Calculated properties

formula, space group, system, method, remark, result, experiment
triclinic Ca₁₁ZnO₁₂F₁₂, P1, -, r²SCAN, -, magnetic moment 0.00 μB per atom, -
cubic AlY₃O, Pm-3m, -, r2SCAN+rVV10, -, crystal density 4.93 g/cc; E_compound − E_competing phases -3 meV atom⁻¹; atomization energy per atom 5.44 eV per atom; density of states at the Fermi energy 0.56 per eV per atom, -
Mo2Ga2C, P63/mmc, -, r²SCAN, -, E_surf for the lowest-energy termination of the most easily formed face 1.48 J m-2; WF of the most easily formed facet in its most stable termination 4.43 eV, -
rhombohedral GaMg₁₆Ba₂, R3m, -, r²SCAN, -, bulk modulus 33 GPa, -
orthorhombic Cu₂SiSe₂S, Cmc2₁, -, r2SCAN+rVV10, -, elastic shear modulus 34 GPa; elastic modulus 90 GPa, -
monoclinic Rh₃Fe₄Zn₄SbO₁₆, C2/m, -, HSE, -, E_form -1.45 eV per atom, -
NaAsS2, P21/c, -, r²SCAN, -, magnetic moment 0.00 μB per atom, -
Fe5Al4, I4/mmm, (110) surface, r²SCAN, -, hydrogen adsorption energy calculated with the r²SCAN functional -0.14 eV; E_ads of CH₃ (r2SCAN) 0.54 eV; ΔE(H*) − ΔE(CH₃*) computed with r2SCAN -0.69 eV, -
orthorhombic TaAcO₄, Cmc2₁, -, r²SCAN, -, bulk modulus 147 GPa, -
orthorhombic MoTiB₂, Amm2, (001)-oriented surface, r2SCAN+rVV10, -, surface energy σ 3.78 J m-2, -
tetragonal Cu₆ScSi₂, P4/mmm, -, r²SCAN, -, elastic shear modulus 47 GPa; elastic modulus 127 GPa, -
orthorhombic Pr₃Li₄Ge₄, Immm, -, r²SCAN, -, volume per atom 20.7 Å^3/atom, "volume 20.36 Å³/atom (200 K, diffraction)"
rhombohedral Ta₄Mg₃O₁₂F₂, R-3m, -, r²SCAN, -, E_form -3.05 eV per atom, -
orthorhombic Fe₄Ba₄O₁₁, Amm2, -, HSE, -, calculated band-gap energy 1.60 eV, -
Bi6NpO12, R-3, -, r²SCAN, -, E_form -1.69 eV per atom, -
monoclinic V₂Ga₄O₉, C2/m, -, r2SCAN+U, -, volume per atom 10.8 Å^3/atom, -
monoclinic nickel metavanadate (NiV₂O₆), C2/m, -, r2SCAN+U, -, elastic shear modulus 40 GPa; elastic modulus 100 GPa, -
PrAuSb2, P4/nmm, neutral Au vacancy, r2SCAN+rVV10, 4f moments left out, vacancy-induced Δμ_tot 0.00 μ_B, -
La9Al3N2, P4/mmm, -, r²SCAN, -, E_form -0.68 eV per atom, -
monoclinic Pd₅Fe₂, C2/c, -, r²SCAN, -, average formation energy E_f for a vacancy set 1.22 eV, -
spinel magnesium gallate, -, -, r²SCAN, -, magnetic moment 0.00 μB per atom, -
trigonal Bi₂Mg₂Ba, P-3m1, (10-11)-oriented surface, RPBE, -, H adsorption energy (RPBE) 1.02 eV, -
tetragonal Fe₄Zr₄Ge₇, I4/mmm, (100)-oriented surface, r²SCAN, "on the Ge side of (100), with the saddle 0.78 eV below the gas", "E_a(H₂O(g) dissociative adsorption, r2SCAN) 0.00 eV", -
titanium dioxide-II, Pbcn, -, r²SCAN, -, elastic shear modulus 94 GPa; elastic modulus 248 GPa, "TiO2 (phase not stated): Young's modulus 283 GPa (298 K, isotropic average from single-crystal elastic constants); TiO2 (rutile, P42/mnm): shear modulus 113.6 GPa (298 K)"